Computed values

GFN1-xTB (tight binding) gives ordered WS1.75Se0.25 in P3m1 (+2.4% [1-100] uniaxial strain) a cell volume per atom of 17.5 Å^3/atom.
As measured, Cl6 W1 (R-3) has a volume of 25.50 Å³/atom (diffraction). DFT-LDA predicts that Cl6 W1 in Im-3m has a cell volume per atom of 31.2 Å^3/atom.
GGA-PBEsol predicts that SiGe2N4 in P21/m has a cell volume per atom of 11.7 Å^3/atom.
PET-OMat-S (machine-learned potential) gives ordered TaAs1.5P0.5 in Cm (+2% [001] uniaxial strain) a cell volume per atom of 18.1 Å^3/atom.
GGA-PBE predicts that Mo1 N2 Ta1 in P-3m1 has a cell volume per atom of 10.5 Å^3/atom.
r2SCAN meta-GGA predicts that C1 N3 Ti4 in C2/m (under biaxial strain of +0.75% in the (001) plane) has a cell volume per atom of 9.8 Å^3/atom.
r2SCAN meta-GGA gives ordered Cd0.25Hg0.25Zn0.5S in P3m1 a cell volume per atom of 22.5 Å^3/atom.
PW91 gives CuAu-ordered Ga2AsSb in P-4m2 (+0.5% uniaxial strain along [001]) a cell volume per atom of 27.3 Å^3/atom.
r2SCAN meta-GGA predicts that Al1 Mn1 in Pm-3m (remark: doubtful) has a cell volume per atom of 14.0 Å^3/atom.
r2SCAN meta-GGA predicts that AsAlNSb in P3m1 has a cell volume per atom of 20.8 Å^3/atom.
GGA-PBEsol gives ordered Zr0.5Ti0.5Si in Pmmn a cell volume per atom of 16.2 Å^3/atom.
In experiments on CuGaSe2 (I-42d), the volume is 21.76 Å³/atom (293 K, diffraction). WC predicts that chalcopyrite CuGaSe2 in I-42d has a cell volume per atom of 22.3 Å^3/atom.
GGA-PBEsol predicts that B1 In1 Sb2 in R3m (at 2 gigapascals) has a cell volume per atom of 23.1 Å^3/atom.
GGA-PBEsol predicts that Cu6 Fe1 Ge1 S8 in F-43m (under biaxial strain of -1.6% in the (001) plane) has a cell volume per atom of 17.2 Å^3/atom.
r2SCAN meta-GGA predicts that Si3C2Ge in P3m1 has a cell volume per atom of 13.1 Å^3/atom.
EAM (force field) predicts that Ni3Pd in Cmmm has a cell volume per atom of 12.4 Å^3/atom.
Experiment gives Ta (Im-3m) at ambient pressure a volume of 18.01 Å³/atom (diffraction). r2SCAN meta-GGA gives body-centered cubic Ta (at 4 gigapascals) a cell volume per atom of 17.8 Å^3/atom.
PBEsol+D3(BJ) gives ordered CdSe0.5Te0.5 in P3m1 a cell volume per atom of 29.8 Å^3/atom.
GGA-PBEsol predicts that ordered Ga1.5Al0.5BN3 in Cm (at 4 gigapascals) has a cell volume per atom of 9.1 Å^3/atom.
In the lab, Pt (Fm-3m) shows a volume of 15.08 Å³/atom (diffraction). GGA-PBE predicts that Pt in Fm-3m has a cell volume per atom of 15.6 Å^3/atom.
GGA-PBEsol predicts that ordered Zr0.5Ti0.5 in P-3m1 has a cell volume per atom of 19.5 Å^3/atom.
r2SCAN meta-GGA predicts that ordered GaP0.25As0.75 in I-42m has a cell volume per atom of 22.1 Å^3/atom.
Measurements on In2S3 (R-3c) find a volume of 21.83 Å³/atom (diffraction). PET-OMat-S (machine-learned potential) predicts that epsilon-In2S3 has a cell volume per atom of 22.9 Å^3/atom.
As measured, unstrained Hf3 Ni2 Si3 (Cmcm) has a volume of 15.35 Å³/atom (diffraction). r2SCAN meta-GGA gives Hf3 Ni2 Si3 in Cmcm (under biaxial strain of +0.5% in the (001) plane) a cell volume per atom of 15.2 Å^3/atom.
In the lab, Al1 Ba1 Ge1 H1 (P3m1) shows a volume of 21.32 Å³/atom (300 K, diffraction). r2SCAN meta-GGA predicts that Al1 Ba1 Ge1 H1 in P3m1 has a cell volume per atom of 21.7 Å^3/atom.
r2SCAN meta-GGA predicts that B2 MgSc (+1.6% [110] uniaxial strain) has a cell volume per atom of 23.5 Å^3/atom.
DFT-LDA gives ordered W0.75Mo0.25S0.5Se1.5 in P3m1 a cell volume per atom of 18.8 Å^3/atom.
Experimentally, Na2 Te1 (Fm-3m) has a volume of 32.42 Å³/atom (diffraction). GGA-PBE gives Na2 Te1 in Fm-3m a cell volume per atom of 33.0 Å^3/atom.
MACE-MPA-0 (machine-learned potential) gives Al1 C1 in P6_3/mmc a cell volume per atom of 11.3 Å^3/atom.
MACE-MPA-0 (machine-learned potential) gives InCu7O4 in C2/m (-3% biaxial strain in the (100) plane) a cell volume per atom of 14.2 Å^3/atom.
GGA-PBEsol predicts that ordered Cd0.5Hg0.5Te in P-4m2 has a cell volume per atom of 34.6 Å^3/atom.
rigid-ion Morse (force field) predicts that Mg2 O6 Sn1 Ti1 in R3 (under biaxial strain of -2.4% in the (10-10) plane) has a cell volume per atom of 10.7 Å^3/atom.